Calculated properties

ordered PbS₀.₅Te₀.₅(11-20) (No. 156), 6.5 Å film by PBE → CBM depth below vacuum 4.10 eV
AlGa5P6 (Cm), (010) surface, 5.8 Å film by revPBE+D3(BJ) → CBM depth below vacuum 4.90 eV
ε-gallium monoselenide, 2D slab, 3 layers by PBE+D3(BJ) → CBM depth below vacuum 4.06 eV [experiment: GaSe (phase not stated): electron affinity 3.35 eV]
Ga₃Al₂PAs₄(11-20) (No. 160), 4.0 Å film by PBE+D3(BJ) → CBM depth below vacuum 3.51 eV
Bi₂InSbTe₆ (No. 6), 2D slab, 2 layers by PBE+D3(BJ) (remark: doubtful) → CBM depth below vacuum 4.90 eV
wurtzite AlN (P63mc), (10-10) surface, 8.0 Å film by PBE → CBM depth below vacuum 2.96 eV [experiment: AlN (wurtzite, P63mc): electron affinity 1.9 eV (298 K)]
zinc-blende copper monochloride(110), 9.4 Å film by r2SCAN+D3(BJ) → CBM depth below vacuum 3.89 eV
2H-stannic sulfide (No. 164), 2D slab, 2 layers by HSE06@PBE → CBM depth below vacuum 4.96 eV [experiment: SnS2 (P-3m1): electron affinity 4.16 eV (single crystal, 300 K, slight surface contamination, possible band bending, XPS and IPES)]
thallium pyrovanadate (Tl₄V₂O₇) (No. 164), (10-10) surface plane, 15.8 Å film by PBE → CBM depth below vacuum 3.03 eV
InTaS₂Se₂ (No. 6), 2D slab, 2 layers by LDA (remark: doubtful: the smearing may have much effect on the result) → CBM depth below vacuum 5.73 eV
α-cristobalite SiO2 (P41212), (001) surface, 5.2 Å film by HSE06@PBE → CBM depth below vacuum 3.69 eV [experiment: SiO2 (phase not stated): electron affinity 0.9 eV]
YPbPSe(110) (No. 123), 8.9 Å film by PBE → CBM depth below vacuum 3.29 eV
sodium lutetium sulfide (NaLuS₂) (No. 166), (11-20) surface plane, 7.6 Å film by r²SCAN → CBM depth below vacuum 2.34 eV
TlTaS₃ (thallium tantalum sulfide) (No. 62), (010) surface plane, 6.9 Å film by rev-vdW-DF2 → CBM depth below vacuum 4.13 eV
dicopper oxide (Cu₂O) (No. 224), (111) surface plane, 9.8 Å film by LDA → CBM depth below vacuum 4.72 eV [experiment: Cu2O (cuprite, Pn-3m): electron affinity 3.1 eV (300 K, approximate)]
LaCoSi (lanthanum cobalt silicide) (No. 129), (100) surface plane, 4.0 Å film by PBEsol → CBM depth below vacuum 2.98 eV
vacancy-ordered double perovskite cesium hexachlorostannate(IV), (110) surface plane, 3.7 Å film by HSE06@PBE → CBM depth below vacuum 3.47 eV
BiSbSe₂Te (No. 160), 2D slab, 1 layer by revPBE+D3(BJ) → CBM depth below vacuum 4.44 eV
MgY₂C₂ (magnesium yttrium carbide) (No. 187), (11-20) surface plane, 7.5 Å film by PBEsol → CBM depth below vacuum 2.81 eV
ordered Mg₀.₇₅Zn₀.₂₅Se(11-20) (No. 166), 9.6 Å film by PBE+D3(BJ) → CBM depth below vacuum 3.91 eV
ordered W₀.₅Mo₀.₅Se₂ (No. 51), 2D slab, 1 layer by LDA → CBM depth below vacuum 3.95 eV
zirconium(IV) silicate (ZrSiO₄) (No. 216), (110) surface plane, 5.8 Å film by r²SCAN → CBM depth below vacuum 3.90 eV
cubic argentous oxide(111), 8.1 Å film by LDA → CBM depth below vacuum 4.93 eV
NaBaP (sodium barium phosphide) (No. 189), (10-10) surface plane, 6.8 Å film by PW91 → CBM depth below vacuum 1.25 eV
In₂GaAs₂Sb(010) (No. 44), 13.1 Å film by HSE03 → CBM depth below vacuum 3.95 eV
LiBeAs (P4/nmm), (001) surface, 18.2 Å film by vdW-DF-C09 → CBM depth below vacuum 1.92 eV
titanium(IV) oxide (TiO₂) (No. 62), (001) surface plane, 18.1 Å film by rSCAN → CBM depth below vacuum 3.95 eV [experiment: TiO2 (phase not stated): electron affinity 4.1 eV]
ordered MoS₁.₅Se₀.₅ (No. 11), 2D slab, 1 layer by PBE+D3(BJ) (remark: doubtful) → CBM depth below vacuum 3.84 eV
4H-SiC (P63mc), (10-10) surface, 5.4 Å film, hydrogen-capped by PBEsol → CBM depth below vacuum 1.82 eV
CdZn2S2Se (I-4m2), (100) surface, 4.0 Å film by HSE06@PBE → CBM depth below vacuum 3.28 eV
TiSiC₂(11-20) (No. 156), 4.9 Å film by HSE06 → CBM depth below vacuum 3.41 eV
β-Ga2O3 (C2/m), (100) surface, 17.9 Å film by HSE06@PBE → CBM depth below vacuum 4.43 eV [experiment: electron affinity 4 eV (single crystal, (100) face, photoemission spectroscopy)]